Calculated properties

Formula	Space group	System	Theory	Remark	Result	observed
CrAu$_2$ScO$_4$	P$\bar{3}$m1, trigonal	-	DFT (r2SCAN)	-	largest atomic spin magnetic moment 2.955 μ_B	-
V$_2$FeMnO$_6$	R3, rhombohedral	-	PBE+U	-	largest atomic spin magnetic moment 4.450 μ_B	-
LiCoF4	P21/c	-	AM05	not the ground state	largest atomic spin magnetic moment 3.063 μ_B	ordered moment = 3.62 μB (for Co, 2 K, neutron powder diffraction)
Cr$_3$LiO$_8$	Pnnm, orthorhombic	-	r²SCAN0	not the ground state	largest atomic spin magnetic moment 2.430 μ_B	-
SnV4O12	C2	-	DFT (r2SCAN)	-	largest atomic spin magnetic moment 0.000 μ_B	-
VWNb$_2$O$_8$	Cmm2, orthorhombic	-4.5% (001) biaxial strain, out-of-plane dimension fixed	HSEsol	-	largest atomic spin magnetic moment 1.982 μ_B	-
MnSr$_2$TeO$_6$	C2/m, monoclinic	-	DFT (PBEsol)	-	largest atomic spin magnetic moment 4.223 μ_B	-
Ba3CrAsSb2	Cmce	-	DFT (PBE)	-	largest atomic spin magnetic moment 3.030 μ_B	-
VNi$_3$Na$_2$O$_8$	Pc, monoclinic	-	DFT (r2SCAN)	-	largest atomic spin magnetic moment 0.880 μ_B	-
VTiNb$_2$Se$_8$	C2/m, monoclinic	+1.5% (001) biaxial strain	HSEsol	-	largest atomic spin magnetic moment 2.073 μ_B	-
FeMnLa$_2$O$_6$	P4/mmm, tetragonal	-	DFT (PBE)	doubtful	largest atomic spin magnetic moment 3.239 μ_B	-
InCo$_8$O$_{13}$	R$\bar{3}$, rhombohedral	-	PBE+U	-	largest atomic spin magnetic moment 2.880 μ_B	-
In$_2$Ir$_5$MnB$_2$	P4/mbm, tetragonal	-	DFT (PBE)	-	largest atomic spin magnetic moment 3.620 μ_B	-
CoCuNa$_4$F$_8$	I4/mcm, tetragonal	-	PBE+U	-	largest atomic spin magnetic moment 2.750 μ_B	-
copper(II) diselenite (CuSe$_2$O$_5$)	C2/c, monoclinic	+0.75% (010) biaxial strain	LDA+U	not the ground state	largest atomic spin magnetic moment 0.000 μ_B	unstrained CuSe2O5 (monoclinic, C2/c): ordered moment = 0.52 μB (single crystal, for Cu, 6 K, single-crystal neutron diffraction)
Mn$_3$La$_2$K$_2$O$_{10}$	I4/mmm, tetragonal	-	PBE+U	-	largest atomic spin magnetic moment 3.300 μ_B	-
nickel dibromide (NiBr$_2$)	-	2D sheet, uniaxial ΔL/L$_0$ = -2% along the in-plane direction orthogonal to a shortest lattice vector	DFT (PBE)	-	largest atomic spin magnetic moment 1.396 μ_B; energy difference ΔE with respect to the unstrained lattice 2.150 meV/atom; uniaxial stress as force per unit width (positive for tension) -0.901 N/m	-
VTi$_2$HfO$_8$	Cmmm, orthorhombic	+0.8% (010) biaxial strain	DFT (LDA)	-	largest atomic spin magnetic moment 0.806 μ_B; energy difference ΔE with respect to the unstrained lattice 2.483 meV/atom; half-trace of the in-plane stress tensor (compression negative) 5.067 GPa	-
SrMnO3	P63/mmc	spins alternating (0001) planes	RPBE	-	largest atomic spin magnetic moment 2.494 μ_B	SrMnO3 (cubic, Pm-3m): ordered moment = 2.6 μB (for Mn, 77 K)
Co$_3$Cr$_4$LiO$_{12}$	Im$\bar{3}$, cubic	-	DFT (r2SCAN)	-	largest atomic spin magnetic moment 2.590 μ_B	-
NiBe$_3$RbF$_9$	P$\bar{6}$c2, hexagonal	-	DFT (r2SCAN)	-	largest atomic spin magnetic moment 1.790 μ_B	-
Ni$_3$Fe$_2$LiO$_8$	R3m, rhombohedral	-	DFT (r2SCAN)	-	largest atomic spin magnetic moment 3.890 μ_B	-
Mn$_2$HgSeTe$_2$	P3m1, trigonal	-	revPBE	not the ground state	largest atomic spin magnetic moment 4.287 μ_B	-
MnCdSeTe	Cm, monoclinic	-	DFT (PBE)	-	largest atomic spin magnetic moment 4.082 μ_B	-
rutile-type nickel difluoride	-	-	PBE+U	-	largest atomic spin magnetic moment 1.790 μ_B	ordered moment = 2 μB (tetragonal, for Ni, 23 K)
K2Na2V2O5	P21/c	-	DFT (r2SCAN)	-	largest atomic spin magnetic moment 1.760 μ_B	-
Fe2CoMo3O12	Cmm2	-	DFT (r2SCAN)	-	largest atomic spin magnetic moment 4.090 μ_B	-
spinel VMg$_2$O$_4$	-	FM state	LAK	-	largest atomic spin magnetic moment 1.022 μ_B	-
NiY$_3$B$_4$	Immm, orthorhombic	-	DFT (PBE)	-	largest atomic spin magnetic moment 0.000 μ_B	-
MnSnSr$_2$O$_6$	P4/mmm, tetragonal	-	DFT (PBEsol)	not the ground state	largest atomic spin magnetic moment 2.768 μ_B	-
Fe$_2$Li$_4$O$_5$	C2/c, monoclinic	-	PBE+U	-	largest atomic spin magnetic moment 4.150 μ_B	-
MnLa$_2$SiO$_6$	P$\bar{1}$, triclinic	-	DFT (PBE)	not the ground state	largest atomic spin magnetic moment 4.042 μ_B	-